| compound | symmetry | case | theory | remark | CBM effective mass [m0] | experiment |
|---|---|---|---|---|---|---|
| MgHgZnS3 | P3m1 | - | LDA | - | 0.12 | - |
| BaB2O3F2 | P31m | fixed PbB2O3F2 cell | SCAN+rVV10 | - | 1.72 | - |
| CS2 | Cmce | at a pressure of 3 GPa | r²SCAN | - | 0.97 | - |
| AlSiTaO6 | P42nm | - | mBJ | - | 1.22 | - |
| C20F18N4 | P-1 | - | r2SCAN+D3(BJ) | doubtful | 2.67 | - |
| C4Cl4S3 | P-1 | - | r2SCAN+D3(BJ) | doubtful | 2.16 | - |
| pyrite-type SnO2 | Pa-3 | +1.12% shear strain between [110] and [001] | HSE06 | - | 0.19 | unstrained SnO2 (P42/mnm): electron mass = 0.3 m_e (density-of-states) |
| C10H10Br2N2 | P-1 | at 4 GPa | EV93 | - | 2.11 | - |
| cubic ZrBaO3 | - | (110)-plane biaxial strain: -2% | GGA-PBEsol | - | 0.47 | - |
| Na2Ta2Se3S | P3m1 | +1% biaxial strain in the (0001) plane | GLLB-SC | - | 0.58 | - |
| MgScAlTe4 | I-4 | +1% uniaxial strain along [110], other dimensions held | GGA-PBEsol | - | 0.51 | - |
| Th3P4-type Hf3N4 | - | -2.4% [111] uniaxial strain | GGA-PBEsol | - | 0.36 | - |
| Cu2K4AsSb | Amm2 | - | revTPSS | - | 0.37 | - |
| LuY4LaO9 | Cm | - | SCAN | - | 1.10 | - |
| Ga2STe2 | C2/m | - | LDA | - | 0.28 | - |
| Cu2HgZrS2Te2 | C2 | -1.5% uniaxial strain along [001] | GGA-PBEsol | doubtful: the gap is so narrow that the bands may be inverted | 0.34 | - |
| Lu5ScN6 | C2/m | - | HSE06 | doubtful | 0.19 | - |
| C10H10Cl2N2Pd | C2/m | - | r2SCAN+rVV10 | doubtful | 2.15 | - |
| alpha-Ga2O3 | - | (10-10)-plane biaxial strain: -1.2% | GGA-PBEsol | - | 0.23 | Ga2O3 (alpha (corundum, rhombohedral), R-3c): electron mass = 0.316 m_e (film, along c, infrared ellipsometry) |
| CAl4Cl6O | R3m | - | rev-vdW-DF2 | - | 1.47 | - |
| NbSc2KO6 | R3 | - | r²SCAN | doubtful | 3.48 | - |
| MgAlAsSe | R3m | - | BEEF-vdW | - | 0.13 | - |
| MgHgZnTe3 | Imm2 | - | GGA-PBEsol | - | 0.07 | - |
| AsOF | Cc | (100)-plane biaxial strain: +1% | PBEsol+D3 | - | 0.85 | - |
| CSe2 | R-3c | at a pressure of 1 GPa | PBEsol+D4 | - | 1.06 | - |
| K2CdSnBr6 | R3 | - | AM05 | - | 0.38 | - |
| monoclinic benzene (C6H6) | P21/c | - | optB88-vdW | - | 1.56 | - |
| Bi3SbO2S4 | Cm | at a pressure of 6 GPa | LDA | - | 0.25 | - |
| ZnCd2SSe2 | Cmc21 | -2.4% [100] uniaxial strain | vdW-DF-cx | - | 0.10 | - |
| MgRbAs | P4/nmm | - | r²SCAN | - | 0.16 | - |
| Cd5HgS4Se2 | P3m1 | - | GGA-PBEsol | doubtful: the gap is so narrow that the bands may be inverted | 0.05 | - |
| ordered ZnSe0.125Te0.875 | Pmm2 | - | HISS | - | 0.15 | - |